Computed values

Q: What does PBEsol give for Cd$_{4}$HgTe$_{5}$ (Imm2, no. 44)?
A: The mass per unit volume is 6.249 g/cm3, the mean nearest-neighbor separation is 2.810 Å, the unit-cell edge length a is 4.602 Å, the unit-cell edge length b is 22.96 Å, the unit-cell edge length c is 6.480 Å and the mean distance between the tellurium site and the 4 closest atoms is 2.812 Å.

Task: estimate the PBEsol result for Sc$_{3}$InGa$_{2}$N$_{6}$ (P3m1, no. 156) (-1.2% biaxial strain in the (0001) plane).
Answer: static dielectric constant 41.7

Task: estimate the PBEsol result for HfTiO$_{4}$ (Pc, no. 7) (-0.8% biaxial strain in the (001) plane).
Answer: strain energy E$_{s}$ 1.485 meV per atom and average in-plane stress (tensile positive) -2.748 GPa

Task: estimate the PBE result for an atomically thin sheet of CdSiCl$_{6}$.
Answer: minimum optical phonon frequency ω$_{min}$ at the Γ point (imaginary modes negative) 51.53 cm⁻¹

Task: estimate the PBEsol result for Cr$_{3}$Ga (Pm-3n, no. 223).
Answer: density of states within about 0.2 eV of the Fermi energy 0.660 states/eV per atom

Q: What does r2SCAN give for TaNbO$_{5}$ (P2/m, no. 10) (-1.2% biaxial strain in the (001) plane)?
A: The strain energy E$_{s}$ is 1.377 meV per atom and the average in-plane stress (tensile positive) is -0.802 GPa.

Task: estimate the PBE result for BiAlO$_{3}$ (R3m, no. 160).
Answer: volume 11.6 Å³/atom

Task: estimate the PBE result for tetragonal CsO2 (I4/mmm).
Answer: volume 24.4 Å³/atom
Experiment gives it a volume of 24.55 Å³/atom (diffraction).